compound; symmetry; system; theory; remark; net magnetic moment [μB per atom]; lab value
CuNpOP; P4/nmm, tetragonal; -; HSE06; -; 0.8; -
intermetallic VCu₇; Fm3̄m, cubic; -; r2SCAN+rVV10; -; 0.4; -
CrPt3Se8; C2/m; -; rev-vdW-DF2; -; 0.2; -
intermetallic EuMgAl₃; I4̄m2, tetragonal; -; PBEsol; -; 1.4; -
NbWCo10; P312; at 1.5 GPa; optPBE-vdW; -; 0.8; -
Gd3SnO; Pm-3m; -; PBEsol; -; 4.2; -
ordered Ta₀.₅Nb₀.₅Co₂Al; P4/mmm, tetragonal; -; TPSS; -; 0.5; -
barium iron tantalum oxide Ba₂FeTaO₆; P4/mmm, tetragonal; biaxial ε_∥ = +0.8%, (001) plane; PBEsol; not the ground state; 0.4; -
titanium platinum germanide TiPt₆Ge₆; P6/mmm, hexagonal; -; PBEsol; -; 0.1; -
intermetallic Pd₆NiAg; P4/mmm, tetragonal; -; WC; doubtful; 0.2; -
Ca2FeN2; C2/m; -; HSE06; not the ground state; 0.6; -
magnesium lanthanum chromium oxide MgLa₂CrO₆; R3̄, rhombohedral; biaxial ε_∥ = +1.6%, (0001) plane; WC; -; 0.2; -
intermetallic Fe₃Co₃Ni₄; P3m1, trigonal; -; r2SCAN+rVV10; -; 1.7; Fe3Co3Ni4 (alloy, Fm-3m): saturation moment per atom = 1.459 μB (saturation magnetisation from 60-300 K extrapolated to 0 K)
Fe4CoPd2Ni; P4/mmm; -; PBEsol+SOC; -; 1.7; -
Fe2Co2Pt4Ni5; Cm; -; r²SCAN; -; 1.2; -
manganese iridium germanide MnIr₂Ge; Fm3̄m, cubic; -; LDA; -; 1.2; -